Simulation summary

Formula & Symmetry & System & Method & Result & lab value \\
\hline
ordered CdS0.75Te0.25 & Cm, #8 & - & DFT-HSE06 & calculated smallest valence-to-conduction band gap at the same k-point 1.291 eV & - \\
Li3Tl2Br5 & C2/m & - & BLYP & calculated smallest valence-to-conduction band gap at the same k-point 3.472 eV & - \\
Mo2InCsO8 & P-3m1, #164 & using the RbInMo2O8 cell parameters & DFT-HSE06 & calculated smallest valence-to-conduction band gap at the same k-point 5.934 eV & - \\
BeSrAsH & P3m1, #156 & - & DFT-PBEsol & calculated smallest valence-to-conduction band gap at the same k-point 2.348 eV & - \\
GaIn6YN8 & P3m1, #156 & - & HISS & calculated smallest valence-to-conduction band gap at the same k-point 1.737 eV & - \\
chalcopyrite AlCuTe2 & - & (001) biaxial strain, ε_∥ = -2.4%, ε_⊥ = 0 & DFT-HSE06 & calculated smallest valence-to-conduction band gap at the same k-point 2.408 eV; total energy per atom referenced to zero strain 12.25 meV/atom; mean in-plane stress σ_∥ (positive = tensile) -3.121 GPa & unstrained AlCuTe2 (chalcopyrite, I-42d): band gap 2.06 eV (300 K) \\
Cs3SO4F & P-43m & - & DFT-HSE06 & calculated smallest valence-to-conduction band gap at the same k-point 6.155 eV & - \\
chalcopyrite AgAlS2 & I-42d & +2.4% biaxial strain in the (001) plane, other dimensions held & DD-PBE0 & calculated smallest valence-to-conduction band gap at the same k-point 3.121 eV & unstrained AgAlS2 (I-42d): band gap 3.13 eV (single crystal, room-temperature gap) \\